Computed values

Q: What does HISS give for ilmenite-type ZnSiO3 (R-3) (at 2.5 GPa)?
A: The computed minimum vertical band gap is 7.566 eV.

Task: estimate the evGW0@r²SCAN result for tetradymite-type Sb2SeTe2 (+6.75% shear strain between [1-100] and [0001]).
Answer: computed minimum vertical band gap 0.291 eV
When unstrained Sb2SeTe2 (R-3m) is measured, the band gap is 0.34 eV (296 K, optical transmission).